Computed values

According to r²SCAN, Ti2WRu4Si (space group P4/mmm) has a magnetic moment of 0.00 μB/atom. According to r2SCAN+rVV10, NbNBr (space group Pmmn) has a magnetic moment of 0.00 μB/atom. At the PBE level, Th2Al3C4 (space group P3m1) shows a magnetic moment of 0.00 μB/atom. At the PBE level, HB3O5 (space group P21) shows a magnetic moment of 0.00 μB/atom. At the HSE06 level, NaAu3O2 (space group Ibam) shows a magnetic moment of 0.00 μB/atom. According to r²SCAN, NiRuGa2 (space group Fm-3m) has a magnetic moment of 0.00 μB/atom. At the r2SCAN+U level, K2NaMnF6 (space group I4/m) (remark: the magnetic order is undecided) shows a magnetic moment of 0.40 μB/atom. According to r2SCAN+rVV10, ordered Cs1.5Na0.5Br (space group P-3m1) has a magnetic moment of 0.00 μB/atom. According to r2SCAN+rVV10, RbRu(CN)3 (space group Fm-3m) has a magnetic moment of 0.00 μB/atom. According to r2SCAN+rVV10, SrGe3Br6 (space group P3m1) has a magnetic moment of 0.00 μB/atom. According to PBE, CsVP2S7 (space group C2) has a magnetic moment of 0.00 μB/atom. At the r²SCAN level, Mn2GeSe4 (space group I-42m) shows a magnetic moment of 0.00 μB/atom. According to r²SCAN, Zr3Rh2IrSn3 (space group P-62c) has a magnetic moment of 0.00 μB/atom. Measurements on SrFe0.5Ni0.5O3 (alloy, Pm-3m) find a saturation moment per atom of 0.36 μB (5 K, SQUID magnetometry). At the r²SCAN level, Sr2NiFeO6 (space group Fm-3m) shows a magnetic moment of 0.44 μB/atom. At the r²SCAN level, MnFeO2(OH)2 (space group Fdd2) shows a magnetic moment of 0.00 μB/atom. According to PBE, CaZrMoO6 (space group P21212) has a magnetic moment of 0.00 μB/atom. At the r2SCAN+rVV10 level, ditellurium chloride (Te2Cl) (space group C2/m) shows a magnetic moment of 0.00 μB/atom. At the r2SCAN+rVV10 level, ThRuP (space group P-6m2) shows a magnetic moment of 0.00 μB/atom. Experimentally, Fe2O3 (Pna21) has a saturation moment per atom of 0.09378 μB (nanostructure, 5 K, SQUID magnetometry). According to r2SCAN+U, Fe2O3 (space group Pna21) has a magnetic moment of 0.00 μB/atom. At the r2SCANh level, chalcopyrite AgInS2 (space group I-42d) shows a magnetic moment of 0.00 μB/atom. According to r²SCAN, Co2AlSi2 (space group P-3m1) has a magnetic moment of 0.00 μB/atom. According to r2SCAN+U, Ca7Fe2O9 (space group Imm2) has a magnetic moment of 0.00 μB/atom. According to PBE+U, LiFeF6 (space group R-3) has a magnetic moment of 0.00 μB/atom. At the r2SCAN+rVV10 level, VRe2O8 (space group P-3m1) shows a magnetic moment of 0.00 μB/atom. According to PBE, hexagonal bismuth orthophosphate (space group P3121) has a magnetic moment of 0.00 μB/atom. According to r2SCAN+U, Rb3NiF6 (space group I4/m) (remark: the magnetic order is undecided) has a magnetic moment of 0.10 μB/atom. At the r2SCAN+U level, Ac2MnPdO6 (space group R-3) shows a magnetic moment of 0.00 μB/atom. At the r2SCAN+rVV10 level, (NH4)2BeF4 (space group Pnma) shows a magnetic moment of 0.00 μB/atom. According to r2SCAN+U, KLiUF8 (space group I-4) has a magnetic moment of 0.00 μB/atom. At the HSE06 level, Ba2ThHfO6 (space group C2/m) shows a magnetic moment of 0.00 μB/atom. At the r²SCAN level, BaPdTe (space group P63/mmc) shows a magnetic moment of 0.00 μB/atom. According to r2SCAN+D4, Li2AlNbO5 (space group P4/nmm) has a magnetic moment of 0.00 μB/atom.